[DFT-LDA] NiSbTe4 in P2/m, -1.6% uniaxial strain along [100]: cell volume per atom = 25.9 Å3/atom
[PET-MAD-S 1.6 (machine-learned potential)] ordered CdSe0.5Te0.5 in P-4m2, tetragonal, (001) plane strained biaxially by +1%: cell volume per atom = 32.2 Å3/atom
[GGA-PBE] NiPSc in Pnma, orthorhombic: cell volume per atom = 14.0 Å3/atom
[GGA-PBEsol] SiSn5 in P-3m1, trigonal: cell volume per atom = 32.2 Å3/atom
[GGA-PBE] Cr2MnB in Pnma: cell volume per atom = 10.0 Å3/atom
[GGA-PBEsol] HfNbO4 in I41/a: cell volume per atom = 10.7 Å3/atom
[PET-MAD-S 1.6+D3(BJ) (machine-learned potential)] BiSSbTe2 in R3m, rhombohedral: cell volume per atom = 30.7 Å3/atom
[DFT-LDA] In2O6SnZn in P-6m2, hexagonal, at a pressure of 10 GPa: cell volume per atom = 11.8 Å3/atom
[GGA-PBEsol] BaFe2S4 in P6_322, hexagonal, under uniaxial strain of -1% in the [11-20] direction: cell volume per atom = 24.5 Å3/atom
[GGA-PBEsol] Fe2Ni5Pt in Cmmm, orthorhombic: cell volume per atom = 11.3 Å3/atom
[PBE+U] Na4Tl2Cr2O7 in P2/c: cell volume per atom = 16.9 Å3/atom
[PET-OMAD-S (machine-learned potential)] SiZr in Cmcm, orthorhombic: cell volume per atom = 19.9 Å3/atom [experimental value: volume 17.49 Å³/atom (diffraction)]
[r²SCAN] AlCu in P-1, triclinic, under uniaxial strain of +2% in the [001] direction: cell volume per atom = 13.8 Å3/atom [experimental value: unstrained AlCu (C2/m): volume 14.03 Å³/atom (diffraction)]
[CHGNet 0.3.0 (machine-learned potential)] CuFeO6Sr2 in Fm-3m, cubic: cell volume per atom = 11.8 Å3/atom
[GGA-PBEsol] wurtzite AlN in P63mc, +2% uniaxial strain along [11-20]: cell volume per atom = 10.6 Å3/atom [experimental value: unstrained AlN (P63mc): volume 10.43 Å³/atom (diffraction)]
[MACE-MPA-0 (machine-learned potential)] HgSnZn2 in Cm, monoclinic: cell volume per atom = 21.7 Å3/atom
[GGA-PBE] AsGa3Sb2 in Imm2, orthorhombic, under uniaxial strain of -0.5% in the [010] direction: cell volume per atom = 27.8 Å3/atom
[GGA-PBE] HfO3Sr in P4/mbm, tetragonal: cell volume per atom = 13.9 Å3/atom
[GGA-PBEsol] Cu4OS in P-43m, cubic, under uniaxial strain of -1% in the [111] direction: cell volume per atom = 15.6 Å3/atom
[GGA-PBEsol] MoNbPt4W6 in Pm, monoclinic, (010) plane strained biaxially by -1%: cell volume per atom = 15.4 Å3/atom
[PET-MAD-S 1.6 (machine-learned potential)] ordered Ba0.5Sr0.5ZrO3 in P4/mmm, tetragonal, P4/mmm atomic arrangement with 33% mixed pairs: cell volume per atom = 14.5 Å3/atom
[SevenNet-l3i5 (machine-learned potential)] WC-type TeZr: cell volume per atom = 24.4 Å3/atom [experimental value: volume 23.68 Å³/atom (diffraction)]
[GGA-PBE] CO2Ti2 in I-4m2, tetragonal: cell volume per atom = 13.6 Å3/atom
[PET-OMAD-S (machine-learned potential)] Ga5AlAs6 in P3m1, -1.2% biaxial strain in the (0001) plane: cell volume per atom = 22.3 Å3/atom